orthorhombic Al$_6$PAs$_5$ (No. 21), tin incorporated on the arsenic sublattice (site 1 of 3), 1 in 10 by LMBJ (remark: doubtful) → net spin moment of the cell 0.333 μB, largest spin moment on one atom 0.103 μB
TaNb2W3 (P2/m) by WC → density of states within about 0.4 eV of the Fermi level 0.734 states/eV per atom
Zr4NiP (P4/mcc), Pt substituting for Ni, 12.5% Pt by r²SCAN → density of states within about 0.4 eV of the Fermi level 0.847 states/eV per atom
tetragonal Y$_3$Rh$_2$Sn (No. 123), (101) surface, 9.7 Å film by mBEEF (remark: doubtful: it includes the strain energy of another functional's geometry) → surface energy 1.3 J/m²
tetragonal SrHfPd$_2$ (No. 123), (110) surface, 7.2 Å film by BLYP → density of states within about 0.2 eV of the Fermi level 0.592 states/eV per atom
MgCdZnSeS2 (C2) by PET-OMat-S (machine-learned potential) → transverse speed of sound in a polycrystal 2.319 km/s, elastic Debye temperature 267.6 K
monoclinic Fe$_2$Hf$_3$Si$_4$ (No. 12) by HSE06 → density of states within about 0.2 eV of the Fermi level 0.247 states/eV per atom
Ba$_2$Zn, (110) film, about 12 Å thick, with Hf for the outermost Ba by HSE12 → density of states within about 0.2 eV of the Fermi level 0.545 states/eV per atom
zeta′-Au$_5$Sn, rhodium incorporated on the tin sublattice, 1 in 4 by r²SCAN (remark: doubtful) → substitution energy 0.7 eV
GaAlSb2 (Pca21), (100) surface, 15.0 Å film by PBEsol → surface energy 0.5 J/m²
monoclinic Hg$_5$Zn$_2$Se$_2$Te$_5$ (No. 8), indium incorporated on the mercury sublattice (site 5 of 5), 1 in 15 by PBEsol+D3(BJ) (remark: doubtful: it includes the strain energy of another functional's geometry) → substitution energy 0.1 eV
tetragonal Cu$_2$ZnGeTe$_4$ (No. 121), platinum incorporated on the germanium sublattice, 1 in 4 by PET-OMat-S (machine-learned potential) → substitution energy 0.4 eV
rhombohedral Nb$_3$W$_2$Mo$_2$ (No. 166), (10$\bar{1}$1) surface, 3.8 Å film by PBEsol → surface energy 3.5 J/m²
hexagonal CaMg$_6$Zn$_6$ (No. 191), cadmium incorporated on the magnesium sublattice (15-fold site), 1 in 18 by r²SCAN → lattice constant a 5.383 Å, lattice constant c 9.623 Å, mean distance from the doped site to its 15 nearest neighbours 3.176 Å, change in volume per atom -0.220 %
orthorhombic Hf$_3$Zr$_6$N (No. 36), (110) surface, 8.3 Å film by r2SCAN+SOC → surface energy 1.9 J/m²
Ba2BiSbO6 (C2/m), (010) surface, 9.0 Å film by SevenNet-0+D3(BJ) (machine-learned potential) → surface energy 1.1 J/m²
Bi2Sb4Se9 (P-1) by TM (remark: doubtful: it includes the strain energy of another functional's geometry) → formation energy -0.3 eV per atom
Fr6Rb2Cu5Ag3 (Fmmm) by r²SCAN → density 5.379 g/cm³, mean distance to the nearest neighbour 3.728 Å, lattice constant a 8.735 Å, lattice constant b 12.29 Å, lattice constant c 24.74 Å, mean distance from Ag to its 8 nearest neighbours 3.782 Å
orthorhombic InAu$_3$Sb (No. 59) by PBEsol → formation energy -0.1 eV per atom
YGa3Al2 (P-3m1), neutral Ga vacancy (14-fold site), 36-atom cell by r2SCAN+D3(BJ)-ATM → density of states within about 0.4 eV of the Fermi level 0.323 states/eV per atom
CsRbHOCl (Cm) by HSE06 → formation energy -1.6 eV per atom
tetragonal BaTiO$_3$, scandium incorporated on the titanium sublattice, 1 in 8 by r2SCAN+D3(BJ) → largest spin moment on one atom 0.073 μB
orthorhombic RbKC$_2$ (No. 62), (010) surface, 8.6 Å film by SCAN+rVV10 (remark: doubtful: it includes the strain energy of another functional's geometry) → surface energy 0.3 J/m²
tetragonal GaAl$_2$N$_3$ (No. 129), oxygen incorporated on the nitrogen sublattice (next to 5 Al and 1 Ga), 1 in 24 by SOGGA (remark: doubtful: it includes the strain energy of another functional's geometry) → substitution energy -1.2 eV
trigonal Ti$_6$In$_2$N (No. 164), neutral interstitial oxygen, 27-atom cell, from the pure elements by HSE06 (remark: doubtful: it includes the strain energy of another functional's geometry) → formation energy -3.6 eV
TbCo2B2 (#139), (100)-oriented surface, film thickness 3.5 Å by PBEsol (remark: not the ground state) → mean distance to the nearest neighbour 2.034 Å, distance between the film's outermost nuclei 2.572 Å, shortest distance between two atoms 1.797 Å
tetragonal Cs$_2$ScCl$_5$ (No. 123), magnesium incorporated on the scandium sublattice, 1 in 4 by MACE-MPA-0 (machine-learned potential) → substitution energy 2.1 eV
rhombohedral Mg$_3$ZrCu$_4$ (No. 166), (10$\bar{1}$0) surface, 6.4 Å film by PBEsol → density of states within about 0.2 eV of the Fermi level 0.556 states/eV per atom
Gd2S3-type Sc2O3 (Pnma) by HISS → computed band gap 4.9 eV; vs experimental value: Sc2O3 (Ia-3): band gap = 6.3 eV
pyrite-type RhO$_2$, (110) surface, 5.1 Å film by mBEEF → work function 6.0 eV
monoclinic InBNP (No. 8) by PET-MAD-S 1.6 (machine-learned potential) → shear modulus (Hill average) 34.06 GPa, Young's modulus (Hill average) 90.55 GPa, Poisson's ratio (Hill average) 0.329, longitudinal speed of sound in a polycrystal 5.465 km/s, transverse speed of sound in a polycrystal 2.757 km/s, elastic Debye temperature 366.7 K
inverse perovskite Ca3TlN, neutral Ca self-interstitial (Ca_{i}), 40-atom simulation cell by r2SCAN+D3(BJ) → density of states within about 0.4 eV of the Fermi level 0.610 states/eV per atom